Crystal, Symmetry, System, Method, Atomic volume [A^3/atom], measured
half-Heusler GePtTi, -, +2.4% biaxial strain in the (110) plane, HSE06, 17.8, -
UCuSn, P63/mmc, +3% biaxial strain in the (0001) plane, r2SCAN, 20.9, -
La3N2Sn, No. 139, at 2 GPa, PET-OMAD-S (machine-learned potential), 23.6, -
Au3Cu, No. 139, -, HSE06, 16.3, Au3Cu (Pm-3m): volume 17.07 Å³/atom (diffraction)